Formula; Symmetry; Case; Theory; Remark; Result; experimental value
tetragonal BaO2; I4/mmm; -; PBEsol; without LO-TO splitting; highest optical phonon frequency at Γ 917 cm^-1; highest zone-centre phonon = 843 cm⁻¹ (powder, Raman)
La2InFeO6; R-3; -; SevenNet-0+D3(BJ) (machine-learned potential); "not the ground state; without LO-TO splitting"; highest optical phonon frequency at Γ 626 cm^-1; -
MgPb3SnS5; R3m; -1.2% uniaxial strain along [0001]; PBE0-1/3; -; average volume per atom 24.1 Å^3/atom; -
NbGaF6; P312; -; PBEsol; -; "orientationally averaged effective hole mass (harmonic average) 1.384 m0; shear modulus (VRH average) 2.61 GPa; modulus of elasticity (Hill average) 7.17 GPa; single-crystal elastic constant C11 9.86 GPa; single-crystal elastic constant C12 7.13 GPa"; -
VPt2Se4Te2; C2/m; -; SCAN+rVV10; -; average volume per atom 22.5 Å^3/atom; -
Mg2CaI6; C2/m; -; HSE06; doubtful: it includes the strain energy of another functional's geometry; formation enthalpy -1.47 eV atom⁻¹; -
HfSc5Ru4Ga2; I4/mmm; -; PBEsol; -; formation enthalpy -0.67 eV atom⁻¹; -
MgZnSeTe; Cc; -; LDA; -; computed electronic band gap 1.60 eV; -
BaAg2; P6/mmm; -; HSE06; -; average volume per atom 30.8 Å^3/atom; BaAg2 (Imma): volume = 28.16 Å³/atom (diffraction)
Ca3PbF8; Pm-3m; -0.8% biaxial strain in the (001) plane; HSE06; -; computed minimum direct energy gap 7.041 eV; -
Hf2NbGe; P4/mmm; -; PBEsol; doubtful; "intraband plasma energy for polarisation parallel to the c axis 3.712 eV; c-axis resistivity–mean free path product 16.21 10⁻¹⁶ Ω m²"; -
Fe8Co2InSn; I4/mmm; -; HSE06; doubtful: it relaxed to a cell whose proportions differ from the given one's by over 8%; magnetic moment per atom 2.32 μ_B/atom; -
CdCu2SnTe3Se; Cm; -; SevenNet-0 (machine-learned potential); -; frequency of the lowest Γ-point optical mode (negative values denote imaginary frequencies) 42.80 cm^-1; -
ordered Ge0.375Si0.625; I-42m; -; r²SCAN+rVV10; -; formation enthalpy 0.02 eV atom⁻¹; -
MgCd2Zn2Se5; R3m; -; PBEsol; doubtful; εs 10.0; -
In2ZrF6; C2/m; -2% uniaxial strain along [100]; PBEsol; -; "frequency of the lowest Γ-point optical mode (negative values denote imaginary frequencies) 28.57 cm^-1; relative permittivity εr (electronic contribution, averaged over directions) 3.387; zero-frequency electronic refractive index (directional average) 1.840"; -
carbon dioxide (CO2); P42/mnm; at 4 GPa; HSE06+D3; -; "a 3.975 Å; length of lattice vector c 4.489 Å; ρ 2.061 g/cm³; mean nearest-neighbour (NN) spacing 1.160 Å; minimum first-shell coordination distance d_min of O 1.160 Å; largest O–ligand distance in the first coordination shell 1.160 Å"; CO2 (cubic, Pa-3) at ambient pressure: density = 1.56 g/cm³ (194 K)
TaV2W3; Amm2; -; MS-PBEl; -; DOS near EF (about ±0.2 eV) 0.818 states/eV per atom; -
wurtz-stannite copper zinc silicon sulfide; -; at 5 GPa; r2SCAN; -; "frequency of the lowest Γ-point optical mode (negative values denote imaginary frequencies) 62.13 cm^-1; relative permittivity εr (electronic contribution, averaged over directions) 6.779; zero-frequency electronic refractive index (directional average) 2.604"; -
germanium diselenide (GeSe2); P-3m1; -; LDA; -; average volume per atom 21.6 Å^3/atom; -
Ba2SrLu4O9; R3; -; r²SCAN+D3(BJ); -; average volume per atom 15.7 Å^3/atom; -
RbCsZn2P2; P-3m1; -; r2SCAN; -; formation enthalpy -0.54 eV atom⁻¹; -
FePtAgNi5; P4/mmm; -; r2SCAN; -; formation enthalpy 0.04 eV atom⁻¹; -
dinickel germanide (Ni2Ge); P-62m; -; optB88-vdW; -; formation enthalpy -0.26 eV atom⁻¹; Ni2Ge (Pnma): formation enthalpy = -26.3 kcal/mol (298 K)
In4NSb2As; Cm; -; MACE-MPA-0 (machine-learned potential); -; formation enthalpy 0.02 eV atom⁻¹; -
Sr2MgB2O6; C2/m; -; PBEsol; -; computed electronic band gap 4.69 eV; optical gap = 7.21 eV (single crystal, UV cut-off edge in transmission)
Li2SrPbAs2; P-3m1; -; TASK; -; "orientationally averaged effective hole mass (harmonic average) 0.285 m0; median optical transition energy E_med 3.280 eV"; -
Sr2PdCuAs2; P-6m2; -; PBEsol; -; "VRH Poisson's ratio 0.276; longitudinal wave speed cL in a polycrystal 4.379 km s⁻¹; shear sound speed (polycrystalline) 2.437 km s⁻¹; ΘD (elastic) 286.6 K"; -
ordered Sc0.5Ga0.5N; Cm; +2% uniaxial strain along [010], other dimensions held; HSE06; -; "mean nearest-neighbour (NN) spacing 1.992 Å; minimum first-shell coordination distance d_min of Sc 2.062 Å; largest Sc–ligand distance in the first coordination shell 2.200 Å"; -
Zr2Ti3WC6; P4/mmm; -; PET-MAD-S 1.6 (machine-learned potential); -; "shear modulus (VRH average) 164.6 GPa; modulus of elasticity (Hill average) 401.6 GPa; single-crystal elastic constant C11 454.2 GPa; single-crystal elastic constant C12 177.5 GPa; single-crystal elastic constant C13 90.49 GPa; single-crystal elastic constant C33 525.4 GPa"; -
Mo3WIr2Ni2; Fmm2; -; PBEsol; -; formation enthalpy -0.15 eV atom⁻¹; -
AuScS2; R-3m; -; r2SCAN; -; computed minimum direct energy gap 2.221 eV; -